DFT results

Within r²SCAN, SnO2 (stannic oxide) [P42/mnm, #136] (fixed PbO2 cell) is found to have a wavenumber of the lowest-lying optical phonon at the Brillouin zone centre (negative if imaginary) of 132.4 cm^-1.
WP (tungsten monophosphide) [P63/mmc, #194] (P = 2.5 GPa, initial structure: wurtzite) was studied in optB86b-vdW, where its cell volume per atom equals 17.6 Å³/atom. Experimentally, WP (Pnma) at ambient pressure has a volume of 14.39 Å³/atom (diffraction).
LaPt3B [P6/mmm, #191] ((0001)-plane biaxial strain: -0.8%) was studied in GGA-PBEsol, where its density of states within about 0.2 eV of the Fermi energy equals 0.419 states/eV per atom, its strain energy E_s equals 1.118 meV atom⁻¹ and its average in-plane stress (tensile positive) equals -1.584 GPa.
W2CrO9 [Cmmm, #65] was studied in r²SCAN, where its density of states within about 0.4 eV of the Fermi energy equals 0.231 states/eV per atom.
Within TPSS, ordered Hf0.25Ti0.75Si2 [C222, #21] (remark: doubtful: it includes the strain energy of another functional's geometry) is found to have a formation energy per atom of -0.59 eV atom⁻¹.
Within HSE06@PBE, a sheet of HfZrS2Se2 is found to have a computed minimum direct band gap of 1.638 eV.
Within GGA-PBEsol, ordered MgSn0.5Ge0.5O3 [R3, #146] (+1.6% strain along [1-100], no Poisson relaxation) is found to have a m_e* of 0.30 mₑ.
Within DFT-LDA, Ti2NbS2Se4 [P3m1, #156] (remark: doubtful: it includes the strain energy of another functional's geometry) is found to have a formation energy per atom of -1.15 eV atom⁻¹.
Within HSE06+D3(BJ)-ATM, ScZnAlO4 [R3m, #160] ((0001)-plane biaxial strain: -2%) is found to have a computed minimum direct band gap of 5.098 eV.
Within r²SCAN, ordered W0.375Mo0.625N [P-3m1, #164] is found to have a cell volume per atom of 10.1 Å³/atom.
Within PBE0@PBE, a sheet of MgPbO2 (+3% biaxial strain in its plane) (remark: doubtful) is found to have an ionization energy of 5.84 eV.
In3GaAl2N6 [Cm, #8] ((100)-plane biaxial strain: +1%) was studied in GGA-PBE, where its cell volume per atom equals 13.5 Å³/atom.
Within GGA-PBE, ordered Cd0.25Zn0.75O [Pm, #6] (fixed MgZn3O4 cell) is found to have a nearest-neighbor distance averaged over all atoms of 1.967 angstrom and an average Cd-site bond length (4 nearest neighbors) of 2.146 angstrom.
MoVS4 [P-6m2] (+3% biaxial strain in the (0001) plane, other dimensions held) was studied in PBE+D3(BJ), where its density of states within about 0.2 eV of the Fermi energy equals 0.299 states/eV per atom, its spin polarization near E_F equals -53.92 %, its maximum site-projected spin moment equals 0.762 μ_B, its strain energy E_s equals 23.01 meV atom⁻¹ and its average in-plane stress (tensile positive) equals 7.027 GPa.
Within PBE+D3(BJ), SnPtS4 [P2/m] (-1% biaxial strain in the (100) plane) is found to have a wavenumber of the lowest-lying optical phonon at the Brillouin zone centre (negative if imaginary) of 101.0 cm^-1.
δ-AuSn [P63/mmc] was studied in MACE-MPA-0 (machine-learned potential), where its modulus of rigidity (Hill average) equals 14.97 GPa, its VRH Young's modulus equals 42.04 GPa, its elastic tensor component C11 equals 90.94 GPa, its elastic tensor component C12 equals 71.05 GPa, its elastic tensor component C13 equals 55.96 GPa and its elastic tensor component C33 equals 112.5 GPa. Experimentally, it has a Young's modulus of 71 GPa (δ, polycrystal, resonance).
Within rev-vdW-DF2, NbWSe3Te [P3m1, #156] ((0001)-plane biaxial strain: +1%) is found to have a density of states within about 0.2 eV of the Fermi energy of 0.514 states/eV per atom, a strain energy E_s of 2.348 meV atom⁻¹ and an average in-plane stress (tensile positive) of 1.766 GPa.
Within DFT-LDA, ordered BiSbS1.5Te1.5 [R3m, #160] ((001)-plane biaxial strain: +3%) is found to have a strain energy E_s of 13.36 meV atom⁻¹ and an average in-plane stress (tensile positive) of 2.492 GPa.
Within GGA-PBEsol, cubic gallium(III) arsenide ([111] axis strained uniaxially by +1%) is found to have a wavenumber of the lowest-lying optical phonon at the Brillouin zone centre (negative if imaginary) of 258.9 cm^-1.
MgTiO3 [P4mm] was studied in PBE+D3(BJ) (remark: doubtful: the cell is unstable against strain in DFT), where its elastic tensor component C11 equals 169.1 GPa, its elastic tensor component C12 equals 41.02 GPa, its elastic tensor component C13 equals 46.55 GPa, its elastic tensor component C33 equals 78.93 GPa and its elastic tensor component C44 equals -82.90 GPa.
fluorite-type CoSi2 [Fm-3m] (-1% biaxial strain in the (111) plane) was studied in GFN1-xTB (tight binding), where its wavenumber of the lowest-lying optical phonon at the Brillouin zone centre (negative if imaginary) equals 312.7 cm^-1.
Ba2Zn3As2O2 [I4/mmm, #139] ((100)-plane biaxial strain: +3%) was studied in GGA-PBEsol, where its cell volume per atom equals 19.4 Å³/atom.
Within GGA-PBE, ZrSi5N8 [I-4, #82] (remark: doubtful) is found to have a hole effective mass (harmonic mean over directions) of 1.593 mₑ.
Within revTPSS, Li2SrSiO4 (lithium strontium orthosilicate) [P3121, #152] is found to have a computed minimum direct band gap of 5.122 eV.